r2SCAN+rVV10 predicts that SnS (tin sulfide) (P213, cubic) has a mean atomic volume of 26.6 Å3/atom. In the lab, SnS (Pnma) shows a volume of 24.19 Å³/atom (diffraction).

LDA predicts that Cu6GeAs (Fm-3m, cubic) has a mass per unit volume of 9.15 g/cm^3, a decomposition energy ΔE_d (compound minus competing phases) of 31 meV/atom and an electronic density of states at the Fermi level N(E_F) of 0.31 per eV per atom.

r²SCAN predicts that KBeSb (potassium beryllium antimonide) (P63/mmc, hexagonal) has a mass per unit volume of 3.40 g/cm^3, a decomposition energy ΔE_d (compound minus competing phases) of 23 meV/atom and a cohesive energy E_c of 2.76 eV atom⁻¹.

phonons alone in r2SCAN, at 300 K predicts that Pd2MoO4 (palladium molybdenum oxide) (C2/c, monoclinic) (spin-orbit: if heavy) has a resistivity due to phonon scattering at 300 K, calculated with the r2SCAN functional and any correction for spin-orbit interaction of 13.94 μΩ·cm and an electronic mean free path ℓ at T = 300 K from r²SCAN, with any spin–orbit coupling correction included of 20.4 nm.

r²SCAN predicts that TiVFe4Si2 (titanium vanadium iron silicide) (R-3m, rhombohedral) (spin-paired calculation) has a mass per unit volume of 7.13 g/cm^3, a cohesive energy E_c of 5.06 eV atom⁻¹ and an electronic density of states at the Fermi level N(E_F) of 1.238 per eV per atom.

r²SCAN gives Ta4C3SCl(0001) (R3m, rhombohedral) a surface energy of 0.09 J m⁻².

r²SCAN predicts that the (023) facet of Sc2TiO5 (scandium titanium oxide) (Cmcm, orthorhombic) has a surface energy of 1.05 J m⁻².

r²SCAN gives Ag3AsSe4 (I-42m) a mass per unit volume of 5.67 g/cm^3, a decomposition energy ΔE_d (compound minus competing phases) of 35 meV/atom and a cohesive energy E_c of 2.80 eV atom⁻¹.

AMSET without the carriers' screening of phonons (r2SCAN's bands fitted to HSE06's, with spin-orbit coupling) gives CuGaTeSe (Cc) (temperature: 600, bands: hse06, carriers: holes, doping: 19) an AMSET-calculated hole mobility μ_h at 600 K of 61 cm²/Vs, a hole mobility μ_h at 600 K along the second-highest-mobility axis (AMSET) of 56 cm²/Vs, a relative contribution of polar optical phonons to hole scattering in the pure crystal at 600 K of 93 %, a Fröhlich scattering rate for holes in the pristine material at 600 K of 45.2 per ps, a μ_h (p = 10¹⁹ cm⁻³, 600 K, AMSET) of 45 cm²/Vs and an electrical conductivity σ computed with AMSET for 10¹⁹ cm⁻³ hole doping at 600 K of 71 S/cm.

at 0 K, r2SCAN gives BaYAlTiO6 (Pc, monoclinic) a largest clamped electro-optic coefficient of 13.73 pm/V, a maximum clamped n³r/ε (ε along the applied field) of 4.50 pm/V and a clamped Pockels figure of merit n³r maximised over direction of 134.5 pm/V.

ensemble Monte Carlo (on r2SCAN's valleys corrected by HSE06) predicts that Cd7ZnTe8 (F-43m) has a (v_peak − v_d(2E_peak))/v_peak for electrons of 33 %, a peak electron drift velocity of 1.48 10⁷ cm/s, a field E at which electron v_d reaches 90% of v_max of 10 kV/cm, an electron drift mobility in the field direction from Monte Carlo simulation of 1400 cm²/Vs, an electric field at peak electron drift velocity of 13 kV/cm and a mean electron energy ⟨E⟩ (F = 100 kV/cm) of 1.155 eV.

DD-RSH-CAM with spin-orbit coupling predicts that Cu4MoO5 (copper molybdenum oxide) (I-4, tetragonal) has a calculated DD-RSH-CAM direct–fundamental gap difference E_g,dir − E_g of 0.00 eV.

r²SCAN predicts that NdBiTeO6 (P212121, orthorhombic) (temperature: 300) has a r2SCAN-BTE phonon thermal conductivity at 300 K, maximised over all directions of 1.89 W m⁻¹ K⁻¹, a κ_L (avg., isotopically pure, 300 K, r2SCAN-BTE) of 1.85 W m⁻¹ K⁻¹, a r2SCAN BTE 4ph share of heat-carrying phonon scattering at T = 300 K of 6.2 %, a cutoff MFP giving half of the total lattice thermal conductivity at 300 K by the BTE with the r2SCAN meta-GGA of 43.4 nm, an a-axis lattice thermal conductivity at 300 K (r2SCAN, phonon BTE) of 1.85 W m⁻¹ K⁻¹ and a lattice contribution to the thermal conductivity along b at 300 K (Boltzmann transport, r2SCAN meta-GGA) of 1.78 W m⁻¹ K⁻¹.

r²SCAN predicts that orthorhombic ZnGeN2(120) (Pna21, orthorhombic) has a surface energy of 1.85 J m⁻².

HSE06 predicts that Cu2CdGeSe2S2 (C2) (temperature: 300) has a lattice thermal conductivity (LTC) along the highest-LTC direction, HSE06-BTE, 300 K of 4.05 W m⁻¹ K⁻¹, a mean phonon thermal conductivity κ_ph at 300 K for isotopically pure material (Boltzmann transport, HSE06) of 3.95 W m⁻¹ K⁻¹, a relative weight of the four-phonon channel in the scattering of phonons that carry heat, from HSE06-based Boltzmann transport at 300 K of 14.6 %, a mean free path above which phonons carry half of the heat at 300 K (Boltzmann transport, HSE06) of 142.3 nm, a lattice contribution to the a-axis thermal conductivity at 300 K (HSE06 + BTE) of 3.75 W m⁻¹ K⁻¹ and a HSE06 phonon thermal conductivity in the b direction at 300 K from Boltzmann transport theory of 4.03 W m⁻¹ K⁻¹.

derived from AMSET without the carriers' screening of phonons (r2SCAN's bands fitted to HSE06's, with spin-orbit coupling), and from the phonons' Boltzmann equation (r2SCAN) gives Tl2CuCdScTe4 (Cm) a figure of merit zT at 600 K and optimal hole doping, with κ_l scaled from its 300 K value of 1.09.

r²SCAN predicts that the (101) surface of MgAs4 (P41212) (remark: perhaps lowered by a distortion) has a surface energy of 0.71 J m⁻².

r2SCAN+rVV10 predicts that Sc3As2Te (P-3m1, trigonal) has a mass per unit volume of 5.22 g/cm^3, a decomposition energy ΔE_d (compound minus competing phases) of 24 meV/atom, a cohesive energy E_c of 5.12 eV atom⁻¹ and an electronic density of states at the Fermi level N(E_F) of 0.27 per eV per atom.

r2SCANh predicts that InGaAl8Bi2Sb8 (P3m1) has a ΔE_f of -0.24 eV atom⁻¹.

r2SCAN+U gives Cr2MoO6 (P42/mnm) (remark: without LO-TO splitting) a highest Γ-point phonon frequency of 811 cm^-1.

r2SCANh predicts that LiGaTi2O6 (lithium gallium titanium oxide) (R3, rhombohedral) has a calculated min. direct gap of 4.79 eV, a calculated E_gap with SO coupling of 4.57 eV, a mass per unit volume of 4.54 g/cm^3 and a decomposition energy ΔE_d (compound minus competing phases) of 41 meV/atom.

r²SCAN gives the (100) facet of laurite (RuS2) an ionisation energy of 5.17 eV.

r²SCAN gives Ag2ZnSiSe4 (I-4) a mass per unit volume of 5.38 g/cm^3, a decomposition energy ΔE_d (compound minus competing phases) of 5 meV/atom and a cohesive energy E_c of 3.22 eV atom⁻¹.

r²SCAN gives Rb2Ba3Ta2W2O15 (P-3m1, trigonal) a bulk elastic modulus of 83 GPa.

phonons at Γ and the response to a field (r2SCAN) gives LuAgMgTe3 (lutetium silver magnesium telluride) (R3m, rhombohedral) a static permittivity entered in the AMSET transport calculation of 19.5 and an effective polar-optical-phonon (POP) energy of 17 meV.

r2SCANh gives LiNb3O5F6 (C2/c) a calculated VBM–CBM gap of 4.56 eV.

r2SCAN+rVV10 gives CoSiSe (P21/c, monoclinic) a shear modulus of elasticity of 98 GPa and a Young's modulus E of 238 GPa.

HSE06+D3 gives YBiTiO5 (yttrium bismuth titanium oxide) (Pnma, orthorhombic) a ΔE_f of -2.78 eV atom⁻¹.

r²SCAN gives Er3Co2Ge4 (erbium cobalt germanide) (C2/m, monoclinic) a mass per unit volume of 9.23 g/cm^3, a decomposition energy ΔE_d (compound minus competing phases) of 5 meV/atom and an electronic density of states at the Fermi level N(E_F) of 0.46 per eV per atom.

a model fitted to full electron-phonon transport (PBEsol, on bands fitted to HSE06's, with spin-orbit coupling) gives BeSiSb2 (I-42d) (carriers: holes) an optimised power factor S²σ for hole doping (directional mean, model calibrated on full matrix elements) of 49 μW/(cm K²).

r2SCAN+U gives FeTi6SbO16 (C2/m) a mean atomic volume of 10.6 Å3/atom.

r²SCAN gives the (210) surface of Mn2GeSi (P21) a surface energy of 1.38 J m⁻².